perovskite strontium tantalum oxynitride by a calculation of effective masses (r2SCAN on HSE06's structure, without spin-orbit coupling) => lowest hole effective mass in any crystal direction 0.15 m_0, largest principal effective mass of holes 2.36 m_0, splitting between the top two valence bands at the VBM 0.42 eV, smallest vertical gap to the next band up among states near the conduction band edge 0.03 eV, minimum VB1–VB2 splitting over states near the VBM 0.34 eV, energy of the lowest opposite-spin conduction state above the conduction band minimum 0.00 eV
cubic MnBe2 (Fd-3m, #227) by r2SCAN => net magnetization 0.0 Bohr magnetons per atom
orthorhombic gallium antimonate (Cmmm, #65) by HSE06 => ΔHf -1.6 eV/atom
RbAuCl2 (I4/mcm) by r2SCAN+rVV10 => ρ_calc 5.10 g/cc, E_compound − E_competing phases 38 meV atom⁻¹, E_coh 3.14 eV/atom
hexagonal KBaAu4 (P6/mmm, #191) by r2SCAN+rVV10 => net magnetization 0.0 Bohr magnetons per atom
Hg3Te2I2 (C2) by r2SCAN => ΔHf -0.3 eV/atom
orthorhombic HfNb2B2 (Cmmm, #65) by a learned potential, which relaxed it where DFT didn't => MLIP-optimized volume 13.41 Å^3/atom, formation energy after relaxation with a machine-learned potential only -0.614 eV/atom, energy above the convex hull after relaxation with a machine-learned potential alone 67 meV atom⁻¹
orthorhombic dicalcium silicide by r2SCAN+rVV10 => ρ_calc 2.20 g/cc, E_compound − E_competing phases -44 meV atom⁻¹, E_coh 3.64 eV/atom [experiment: density 2.12 g/cm³ (X-ray density)]
monoclinic Mg2BeSi3N6 (P2_1, #4) by r2SCAN => net magnetization 0.0 Bohr magnetons per atom
NaCu2VS4 (P-42m) by r2SCAN => ΔHf -0.9 eV/atom
cubic germanium telluride (Fm-3m, #225) by optB86b-vdW => volume 27 Å^3/atom [experiment: volume 26.81 Å³/atom (diffraction)]
rhombohedral Li8BaCd (R-3m, #166) by r2SCAN => volume 25 Å^3/atom
Rb3In8 (I4/mmm) by r2SCAN+rVV10, from the Fermi surface => mean plasma energy ħω_p 3.87 eV
SrHf2N3 (P-3m1) by PBEsol => ρ_calc 10.35 g/cc, Fermi-level density of states 0.20 per eV per atom
Na2Ra (P63/mmc) by r2SCAN => ρ_calc 3.02 g/cc, E_compound − E_competing phases -8 meV atom⁻¹, E_coh 1.22 eV/atom, Fermi-level density of states 0.65 per eV per atom
LuTi2O5Br (Cm) by HSE06 => calculated band gap 4.2 eV
orthorhombic Ca2Pt2Ge (Immm, #71) by r2SCAN => volume 21 Å^3/atom
orthorhombic Ge2AsP (Pnma, #62) by r2SCAN+D4 => net magnetization 0.0 Bohr magnetons per atom
orthorhombic tungsten difluoride dioxide (Fmm2, #42) by r2SCAN+rVV10 => ΔHf -2.6 eV/atom
tetragonal Th2SbN2 (I4/mmm, #139) by r2SCAN+rVV10 => E_compound − E_competing phases -28 meV atom⁻¹
CsLuBeTe3 (Cmcm) by r2SCAN+rVV10 => ρ_calc 5.76 g/cc, E_compound − E_competing phases 10 meV atom⁻¹, E_coh 3.99 eV/atom
K2PdH2 (Fdd2), gap: HSE06, wavelength: 589, thickness: 500 by r2SCAN with independent particles and HSE06's gap, at 589 nm => refractive index at 589 nm (for photon energies below the direct gap) 2.37, refractive-index anisotropy Δn at 589 nm (when below the direct energy gap) 0.780
rhombohedral potassium bromate (R3m, #160) by HSE06 => calculated lowest direct bandgap 5.20 eV
tetragonal TlBaSe2 (I-42m, #121) by derived from perturbation theory for the dielectric response (r2SCAN) => largest principal refractive index 2.98, average Born effective charge of Tl 2.62 e